First-principles data

DFT-LDA predicts that NbTa2Ru3 (Cmmm, orthorhombic) has a near-Fermi-level density of states (DOS, window half-width ≈ 0.4 eV) of 0.969 states/eV per atom.
PET-OMAD-S (machine-learned potential) predicts that GaAl2Sb3 (Immm) (remark: without LO-TO splitting) has an ω_max(Γ) of 238 cm-1.
GGA-PBEsol gives Ni2SnSb (P-6m2) a compression modulus of 132 GPa.
GGA-PBEsol predicts that Fe4Ir (I4/m, tetragonal) (+2% uniaxial strain along [110]) has a cell volume per atom of 11.9 Å3/atom.
r2SCAN+D3(BJ) gives beta1-Cu3Al (+0.75% uniaxial strain along [111]) a near-Fermi-level density of states (DOS, window half-width ≈ 0.2 eV) of 0.252 states/eV per atom, a mean Fermi velocity ⟨v_F⟩ of 12.27 10⁵ m/s, a strain-induced change in total energy of 0.600 meV atom⁻¹ and a uniaxial tensile stress (negative in compression) of 2.223 GPa.
HSE predicts that Zr8ZnCdGa2 (P422, tetragonal) has a near-Fermi-level density of states (DOS, window half-width ≈ 0.4 eV) of 0.755 states/eV per atom, an isotropic shear modulus μ (Hill approximation) of 46.20 GPa, a Hill Young's modulus E_H of 120.8 GPa, a frequency of the highest optical mode at Γ in the computed cell of 276.9 cm-1, an alloy formation enthalpy from the I422 parent compounds Zr4ZnGa and Zr4CdGa of 1.005 meV atom⁻¹ and a Voigt-Reuss-Hill Poisson ratio ν_VRH of 0.308.
r2SCAN+rVV10 gives Pb2CdSn2S5 (R-3m, rhombohedral) a ΔH_f of -0.63 eV per atom.
EAM (force field) predicts that Heusler TiCu2Al (-1.5% uniaxial strain along [110]) has a strain-induced change in total energy of -2.450 meV atom⁻¹ and a uniaxial tensile stress (negative in compression) of 2.418 GPa.
GGA-PBEsol gives Mg3SnSe4 (P4/mmm, tetragonal) a cell volume per atom of 22.1 Å3/atom.
r²SCAN predicts that ZrRhAl2 (Cmcm) has a near-Fermi-level density of states (DOS, window half-width ≈ 0.2 eV) of 0.541 states/eV per atom.
HSE06+D3 predicts that Mg2Al2S3Te2 (P-3m1) (at 1.5 GPa) has a lowest Γ-point phonon frequency excluding acoustic modes (imaginary reported as negative) of 34.22 cm-1.
rVV10 predicts that Ge2BiNbO6 (R3, rhombohedral) (remark: without LO-TO splitting) has an ω_max(Γ) of 658 cm-1.
r2SCAN+D3(BJ)+SOC gives Hg5SeTe4 (I-4m2, tetragonal) (remark: doubtful: it includes the strain energy of another functional's geometry) a ΔH_f of -0.21 eV per atom.
RPA@r2SCAN gives TaNi3 (Pm-3m, cubic) a ΔH_f of -0.17 eV per atom.
r²SCAN predicts that TaIr2Cu (I4/mmm, tetragonal) (-0.8% biaxial strain in the (001) plane) has a near-Fermi-level density of states (DOS, window half-width ≈ 0.2 eV) of 0.496 states/eV per atom, a mean Fermi velocity ⟨v_F⟩ of 5.714 10⁵ m/s, a strain-induced change in total energy of 1.365 meV atom⁻¹ and a mean in-plane stress σ_∥ (positive = tensile) of -1.801 GPa.
Experimentally, unstrained PbO (Pbcm) has a volume of 19.22 Å³/atom (diffraction). r2SCAN+rVV10 predicts that orthorhombic PbO (-0.5% biaxial strain in the (100) plane) has a cell volume per atom of 19.1 Å3/atom.
HSE gives AuAs (Imma, orthorhombic) (on the lattice of AuP) (remark: doubtful) a calculated direct band gap of 0.573 eV.
N12-SX gives CaAg2Se2 (P-3m1) (on the lattice of SrAg2Se2) a calculated bandgap energy of 1.33 eV.
HSE gives SrGa2Al4 (Cmmm) a calculated bandgap energy of 0.00 eV.
GGA-PBEsol predicts that CaAg3Si (I4mm) has a room-temperature resistivity of 17.3 μΩ·cm.
SevenNet-l3i5 (machine-learned potential) predicts that TiNi2Pt2 (C2/m, monoclinic) has a compression modulus of 213 GPa.
GGA-PBEsol gives Mo2SiGe (P2/m, monoclinic) (remark: without LO-TO splitting) an ω_max(Γ) of 377 cm-1.
r²SCAN gives Rb2KTlCl4 (P2/m) (remark: without LO-TO splitting) an ω_max(Γ) of 153 cm-1.
mTASK predicts that AuGaS2 (Cc, monoclinic) has a CBM effective mass of 0.35 m0.
PET-OMat-S (machine-learned potential) gives InGaAl2N4 (I-42m, tetragonal) (+2.4% biaxial strain in the (001) plane, other dimensions held) (remark: without LO-TO splitting) an ω_max(Γ) of 604 cm-1.
r²SCAN predicts that AlB2 (P6/mmm, hexagonal) has a near-Fermi-level density of states (DOS, window half-width ≈ 0.4 eV) of 0.117 states/eV per atom, an orientationally averaged unscreened plasma frequency of 9.175 eV, a bare in-plane plasma frequency ω_p,ab of 8.452 eV, an intraband plasma frequency ω_p (E ∥ c) of 10.47 eV, an orientationally averaged ρλ figure of merit of 9.198 10⁻¹⁶ Ω m² and a resistivity–mean free path product in the basal plane of 11.13 10⁻¹⁶ Ω m².
GGA-PBEsol gives TaRuCoMg (F-43m, cubic) (remark: doubtful) a room-temperature resistivity of 13.2 μΩ·cm.
r2SCAN+D3(BJ)-ATM predicts that RbTlS (R3m, rhombohedral) has a static k value of 9.2.
GGA-PBEsol gives ScY2Ga2N5 (R3m, rhombohedral) a CBM effective mass of 0.21 m0.
r²SCAN gives NaTlBa2Br6 (R3, rhombohedral) a cell volume per atom of 40.0 Å3/atom.
As measured, CaNb2O6 (Pbcn) has a formation enthalpy of -2675.2 kJ/mol (298 K). r2SCAN+D3(BJ)-ATM gives CaNb2O6 (C2/m, monoclinic) (remark: doubtful: it includes the strain energy of another functional's geometry) a ΔH_f of -3.12 eV per atom.
WC predicts that Ti3Mg2 (R-3m, rhombohedral) (-1.6% biaxial strain in the (0001) plane) has a near-Fermi-level density of states (DOS, window half-width ≈ 0.2 eV) of 1.283 states/eV per atom, a spin polarisation near the Fermi level of 2.71 % and a max. atomic spin moment m_s of 0.719 μB.